Within DFT-PBE, Ca4PTaS8 [C2/m] is found to have a volume of 23 Å³ per atom. Within DFT-PBE, MnFeAs [P-62m] is found to have a volume of 13 Å³ per atom. In the lab, it shows a volume of 13.38 Å³/atom (diffraction). In4S5Se [No. 5] was studied in DFT-PBEsol, where its computed smallest direct gap equals 0.478 eV. PbMg3S4 [R3m] was studied in DFT-PBEsol, where its volume equals 25 Å³ per atom. Within LAK, Fe2OS [No. 187] (at 10 GPa) (remark: doubtful) is found to have a volume of 12 Å³ per atom. Within PBE+U, CsAlMnO4 [Imm2] is found to have a formation energy of -2.3 eV per atom. LiF [Fm-3m] (+1.6% uniaxial strain along [001]) was studied in DFT-PBEsol (remark: doubtful), where its hole mass (harmonic mean over directions) equals 2.411 m_e. A sheet of BN (+0.75% biaxial strain in its plane) was studied in Tersoff (force field), where its energy relative to the unstrained cell equals 3.374 meV/atom and its mean in-plane stress, positive in tension equals 2.621 N/m. Al3GaEu2 [No. 166] (-0.75% biaxial strain in the (0001) plane) was studied in DFT-PBEsol, where its largest spin moment on one atom equals 6.525 μB, its energy relative to the unstrained cell equals 1.182 meV/atom and its mean in-plane stress, positive in tension equals -1.091 GPa. Ag3PS4 [No. 121] was studied in DFT-r2SCAN, where its formation energy equals -0.3 eV per atom. Pt3ZrSe8 [No. 10] (at 4 GPa) was studied in PBE+D3(BJ), where its lattice constant a equals 6.317 Å, its lattice constant b equals 3.713 Å, its lattice constant c equals 10.22 Å, its density equals 9.066 g/cm³, its mean distance to the nearest neighbour equals 2.537 Å and its shortest distance from Pt to its first shell of neighbours equals 2.486 Å. TiHf3O8 [No. 115] (on the lattice of Hf3ZrO8) was studied in DFT-PBE, where its computed smallest direct gap equals 2.232 eV. Within DFT-PBEsol, MoTiZr2N4 [No. 119] is found to have a lowest optical phonon at the zone centre (negative if imaginary) of -76.41 cm⁻¹. Within SevenNet-0 (machine-learned potential), Re2AuNaO8 [No. 82] is found to have a volume of 15 Å³ per atom. Within DFT (LDA), AlInP2 [No. 156] is found to have a computed band gap of 1.0 eV. In the lab, Al0.5In0.5P (alloy, F-43m) shows a smallest direct gap of 2.69 eV (film, 5 K). Within AM05, a 2D sheet of Pd2SeTe (on the lattice of Ni2SeTe) (remark: doubtful) is found to have a work function of 5.0 eV. A sheet of CdNiTiTe4 (+1.5% biaxial strain in its plane) was studied in DFT-PBE (remark: doubtful), where its work function equals 4.6 eV. Li2Mn2B2O7 [P21/m] was studied in DFT-r2SCAN, where its net magnetic moment equals 0.6 μB per atom. AlMn3 [No. 139] was studied in SevenNet-l3i5 (machine-learned potential) (remark: doubtful: it relaxed to a cell whose proportions differ from the given one's by over 8%), where its volume equals 12 Å³ per atom. monoclinic NbYO4 was studied in DFT-PBEsol, where its energy relative to the P2/c structure equals -0.28 meV/atom. Within DFT-PBE, SnHfSr2O6 [No. 83] is found to have a bulk modulus of 148 GPa. Within SCAN, NbAlSe2Te2 [No. 187] is found to have a density of states within about 0.2 eV of the Fermi level of 1.071 states/eV per atom. L21 SnFe2Ti (-1.6% biaxial strain in the (001) plane) was studied in DFT-r2SCAN, where its lowest optical phonon at the zone centre (negative if imaginary) equals 234.4 cm⁻¹. Within DFT-PBE, Ni6FeMn [No. 123] (remark: doubtful: it includes the strain energy of another functional's geometry) is found to have a formation energy of -0.1 eV per atom. Ta5VHf4Si6 [No. 143] was studied in PET-OMAD-S (machine-learned potential), where its lowest optical phonon at the zone centre (negative if imaginary) equals 61.44 cm⁻¹. LaPd2Ge3 [P6/mmm] was studied in DFT-PBE, where its volume equals 19 Å³ per atom. Within PBE+D3(BJ), WSSe [P-6m2] (+2% biaxial strain in the (0001) plane) is found to have a mean electron effective mass of 0.41 electron masses. Within DFT-PBE, ZnCdO2 [No. 156] (-2.4% biaxial strain in the (0001) plane) (remark: without LO-TO splitting) is found to have a highest zone-center phonon frequency of 541 cm⁻¹. WTiN [No. 156] (+3% uniaxial strain along [0001], other dimensions held) was studied in DFT-PBE, where its density of states within about 0.2 eV of the Fermi level equals 0.472 states/eV per atom, its mean Fermi velocity equals 4.995 10⁵ m/s, its energy relative to the unstrained cell equals 14.09 meV/atom and its uniaxial stress, positive in tension equals 11.94 GPa. MnSiSb2 [No. 156] (-1.5% biaxial strain in the (0001) plane) was studied in DFT (LDA), where its net magnetic moment equals 0.8 μB per atom. GaAl4PAs4 [R3m] (+2% biaxial strain in the (0001) plane) was studied in DFT-r2SCAN, where its lowest optical phonon at the zone centre (negative if imaginary) equals 53.72 cm⁻¹, its mean electronic relative permittivity equals 8.755 and its long-wavelength refractive index (mean over directions) equals 2.959. ScYSi2O7 [No. 5] (+1.6% biaxial strain in the (100) plane) was studied in DFT-r2SCAN, where its mean electron effective mass equals 1.93 electron masses.